Calculated properties

Formula & Space group & System & Functional & Remark & Result & experiment \\
\hline
Br$_{2}$F$_{8}$KNa & No. 97 & - & DFT-PBE & - & unit-cell parameter a 6.125 Å; length of lattice vector c 10.90 Å & - \\
AlN$_{2}$W & No. 156 & (11-20) surface plane, thickness t = 8.9 Å & DFT-PBE & doubtful: it includes the strain energy of another functional's geometry & surface energy 1.37 J/m^2 & - \\
2H-GaSb & - & (10-10) surface plane, thickness t = 11.4 Å & PET-OMAD-S (machine-learned potential) & - & surface energy 0.45 J/m^2 & - \\
low cristobalite (O$_{2}$Si) & - & (0 0 1) surface plane, thickness t = 8.8 Å & DFT-PBEsol & - & calculated min. direct gap 3.650 eV & bulk O2Si (P42/mnm): optical gap 8.75 eV (single crystal, 290 K, optical absorption threshold) \\
NaSb & P21/c & (001) surface, 16.4 Å film & DFT-PBEsol & - & calculated band gap E$_{g}$ 0.70 eV & bulk NaSb (P21/c): band gap 0.82 eV \\
S$_{8}$Sn$_{3}$Zr & No. 12 & two-dimensional structure, 1L nanosheet & rev-vdW-DF2 & - & cleaving energy 0.28 J/m^2 & - \\
ordered PdGe$_{0.25}$Si$_{0.75}$ & No. 6 & - & PET-OMat-S (machine-learned potential) & - & V/N 15.5 Å³/atom & - \\
Br$_{2}$Pb & No. 166 & two-dimensional structure, 1L nanosheet & rev-vdW-DF2 & - & E$_{vac}$ − E$_{VBM}$ 7.20 eV & - \\
4H-SeZn & No. 186 & (10-10) surface plane, thickness t = 6.9 Å & DFT-PBEsol & - & E$_{vac}$ − E$_{VBM}$ 5.62 eV & SeZn (F-43m): ionisation energy 6.76 eV \\
TaSSe & P21/m & sheet, 1 layer & PBE+D3(BJ) & - & formation energy per atom -0.86 eV per atom & - \\
NiSi$_{2}$ & No. 225 & Sb dopant on a Si site (Sb$_\text{Si}$), 1-in-16 replacement & r²SCAN+rVV10 & - & DOS within ~0.4 eV of E$_{F}$ 0.297 states/eV per atom & - \\
Co$_{2}$HgTi & No. 225 & (1 1 0) surface plane, thickness t = 8.6 Å & DFT (LDA) & doubtful: it includes the strain energy of another functional's geometry & surface energy 1.94 J/m^2 & - \\